DFT results

| Compound | Space group | Functional | Remark | Formation energy [eV/atom] | experiment |
|---|---|---|---|---|---|
| MgZnSSe | P3m1, trigonal | DFT (PBEsol) | - | -1.03 | - |
| AlSbNP | P3m1 | rev-vdW-DF2 | - | -0.23 | - |
| hexagonal H2CdO2 | - | r2SCAN+D4 | - | -1.19 | formation enthalpy = -560.7 kJ/mol (298.15 K, precipitated) |
| Sc3Zn | Pm-3m, cubic | PET-OMat-S (machine-learned potential) | - | -0.10 | - |
| BaMnSb2 | I4/mmm | DFT (PBE) | doubtful: it includes the strain energy of another functional's geometry | -0.54 | - |
| CaZnF2I2 | R-3m | DFT-LDA | doubtful: it includes the strain energy of another functional's geometry | -1.77 | - |
| Sc3GaN4 | Fmmm | PET-OMat-S (machine-learned potential) | - | -1.45 | - |
| CdSnPBi | R3m, rhombohedral | PET-OMat-S (machine-learned potential) | - | 0.01 | - |
| BiRu2AsO6 | R3, rhombohedral | DFT (PBEsol) | - | -0.94 | - |
| CrNbN2 | R-3m, rhombohedral | DFT (PBEsol) | - | -0.87 | - |
| MnNiAl4 | I4/mmm | SevenNet-0 (machine-learned potential) | - | -0.38 | - |
| RuAl | P-6m2 | SevenNet-l3i5 (machine-learned potential) | - | -0.50 | RuAl (Pm-3m): formation enthalpy = -124 kJ/mol, or -0.643 eV per atom (give or take 0.017, by direct synthesis calorimetry) |
| CeAsP | P4/nmm | PBE+D3 | doubtful: it includes the strain energy of another functional's geometry | -1.05 | - |
| manganese disulphide | Pa-3, cubic | rev-vdW-DF2 | - | -0.67 | MnS2 (hauserite, Pa-3): formation enthalpy = -223.8 kJ/mol (298.15 K) |
| Sc6BiSb | P-6m2, hexagonal | PET-OMat-S (machine-learned potential) | - | -0.40 | - |
| TaMoN2 | P-6m2 | DFT-LDA | - | -1.12 | - |